Crystal, Symmetry, System, experimental value, Functional, Result
NaOH, P63/mcm, -, -, DFT-r2SCAN, magnetic moment 0.00 Bohr magnetons per atom
KAgTe, "P4/nmm, tetragonal", "temperature: 300, doping: 20", -, a constant relaxation time in r2SCAN with spin-orbit coupling, "S (n-type, 10²⁰ cm⁻³, 300 K, constant τ) -29 μV/K; p-type Seebeck coefficient S (CRTA, p = 10²⁰ cm⁻³, T = 300 K) 114 μV/K"
Ca2Ir3Pt6B5, "P3m1, trigonal", -, -, DFT-r2SCAN, volume 14.8 Å³ per atom
La3Sb2Te4, "Pmmn, orthorhombic", -, -, DFT-r2SCAN, E_form -1.54 eV per atom
LiScBr4, P2/c, -, -, DD-r2SCANH with spin-orbit coupling, E_g^dir − E_g (DD-r2SCANH) 0.09 eV
Ba4PbBi3O12, "P2/m, monoclinic", -, -, DFT-r2SCAN, volume 16.4 Å³ per atom
Np2MgIr3, "P6_3/mmc, hexagonal", -, -, DFT-r2SCAN, magnetic moment 0.00 Bohr magnetons per atom
Ce2GdAs2, "R-3m, rhombohedral", -, -, DFT-r2SCAN, volume 29.7 Å³ per atom
HfFe6Ga6, "Immm, orthorhombic", -, -, DFT-r2SCAN, volume 13.8 Å³ per atom
LaMnO3, Pnma, -, volume 12.14 Å³/atom (diffraction), r2SCAN+U, volume 12.2 Å³ per atom
Ag3Au5S4, P-1, -, -, r2SCAN+rVV10, volume 22.1 Å³ per atom
Cr3O4F2, "P4_2/mnm, tetragonal", -, -, r2SCAN+rVV10, computed electronic band gap 0.00 eV
RbNaIn2Te4, "P4/nbm, tetragonal", -, -, r2SCAN+rVV10, magnetic moment 0.00 Bohr magnetons per atom
CsPt2Hg3, "P6/mmm, hexagonal", -, -, r2SCAN+rVV10, magnetic moment 0.00 Bohr magnetons per atom
Lu2MgSe4, "Imma, orthorhombic", -, -, DFT-HSE06, computed electronic band gap 1.97 eV
NbSCl, "P2_1/m, monoclinic", -, -, DFT-r2SCAN, magnetic moment 0.00 Bohr magnetons per atom